DFT results

1. 1T-HfSe2 [P-3m1]: LDA lowest zone-center optical phonon frequency (negative if imaginary) 95.50 cm^-1
2. ordered Sc0.25In0.5Ga0.25N [P3m1], at 5 GPa: PBE lowest zone-center optical phonon frequency (negative if imaginary) 62.90 cm^-1
3. ordered In0.8Ga0.2P [Imm2], -2.4% uniaxial strain along [001]: MACE-MPA-0 (machine-learned potential) atomic volume 25.4 A^3/atom
4. ordered GaSe0.25S0.75 [P3m1]: GW (G0W0@PBEsol) computed bandgap 2.19 eV
5. Si2GeO6 [C222], +1.5% biaxial strain in the (001) plane: rigid-ion Morse (force field) atomic volume 15.0 A^3/atom
6. L12 Fe3Pt [Pm-3m], at 9 GPa: PBE atomic volume 12.4 A^3/atom [experiment: Fe3Pt (Pm-3m) at ambient pressure: volume = 14.49 Å³/atom (diffraction)]
7. ZnSnPAs [Pmm2]: PBE arithmetic mean of the Voigt and Reuss shear moduli 34.21 GPa, Young's modulus E in the Hill approximation 85.99 GPa, ν_H 0.257, longitudinal sound velocity v_l (polycrystalline) 4.633 km/s, S-wave velocity of the polycrystalline material 2.650 km/s, Debye temperature (elastic) 300.9 K
8. TaMo3S8 [Pmm2], -2.4% uniaxial strain along [001]: GFN1-xTB (tight binding) (remark: doubtful: it relaxed to a cell whose proportions differ from the given one's by over 8%) density of states within about 0.4 eV of the Fermi energy 0.297 states/eV per atom, strain energy 4.814 meV/atom, σ (uniaxial, tension positive) -3.696 GPa
9. YAl2N3 [Cm]: PBE volumetric mass density 3.985 g/cm3, mean nearest-neighbor separation 1.956 Å, length of lattice vector a 12.05 Å, b-axis lattice constant 3.335 Å, cell length c 7.858 Å, conventional unit-cell parameter β 102.6 °
10. HfZr3O8 [P-42m]: r2SCAN electron band mass 0.87 m_e
11. HfS2 [P6_3mc]: PBE+D3(BJ) (remark: doubtful) cell length c 11.66 Å
12. BaNi2P2O8 [R-3], +1% biaxial strain in the (10-10) plane: SevenNet-0 (machine-learned potential) atomic volume 12.7 A^3/atom [experiment: unstrained BaNi2P2O8 (R-3): volume = 11.98 Å³/atom (173 K, diffraction)]
13. CoPtNi6Si4 [Pm], +0.8% uniaxial strain along [010]: PBE length of lattice vector a 5.115 Å, b-axis lattice constant 3.751 Å, cell length c 7.222 Å, volumetric mass density 8.611 g/cm3, mean nearest-neighbor separation 2.327 Å, shortest bond length from Co to its first coordination sphere 2.319 Å
14. anatase TiO2 [I41/amd], +2% biaxial strain in the (001) plane, other dimensions held: PBEsol+D3(BJ) (remark: without LO-TO splitting) highest Γ-point phonon frequency 574 cm^-1 [experiment: unstrained TiO2 (anatase, I41/amd): highest zone-centre phonon = 639 cm⁻¹ (powder, Raman)]
15. PtCu4 [R-3m], +1.5% biaxial strain in the (0001) plane: WC atomic volume 12.6 A^3/atom
16. wurtzite CdSe [P6_3mc]: PBE+D3(BJ) atomic volume 29.0 A^3/atom [experiment: volume = 28.05 Å³/atom (diffraction)]